At the revPBE level, GaAl3O6 (gallium aluminum oxide) (R3, no. 146) shows a calculated bandgap of 4.60 eV. When GaAl3O6 (alloy, R-3c) is measured, the band gap is 7.88 eV (film, XPS energy-loss onset).
At the DFT (PBEsol) level, C8PbSi7 (P3m1, no. 156) (P = 20 GPa) shows a calculated bandgap of 0.00 eV.
At the HSE06@PBE level, GaAlN2 (gallium aluminum nitride) (P3m1, no. 156) (biaxially strained by +1% in the (0001) plane) (remark: doubtful: the step to a band edge, which was taken from another method's bands, may not hold here) shows a calculated bandgap of 3.88 eV.
At the DFT-LDA level, Sr2CaTi3O9 (Cmmm) (+2% uniaxial strain along [010]) shows a calculated bandgap of 1.78 eV.
At the DFT (PBEsol) level, Ca2O8P2Sr (R-3m, no. 166) (under uniaxial strain of +3.6% in the [0001] direction, other dimensions fixed) shows a calculated bandgap of 5.31 eV.
At the DFT (PBEsol) level, Fe3Ni3AlSb (iron nickel aluminum antimonide) (Amm2, no. 38) (biaxially strained by +0.75% in the (001) plane) shows a calculated bandgap of 0.00 eV.
According to DFT-LDA, HfNbSe2Te2 (P-6m2, no. 187) (P = 3 GPa) has a calculated bandgap of 0.00 eV.
According to DFT (PBE), BaPbZr2O6 (barium lead zirconium oxide) (P4/mmm, no. 123) (under uniaxial strain of +1.5% in the [110] direction) has a calculated bandgap of 3.24 eV.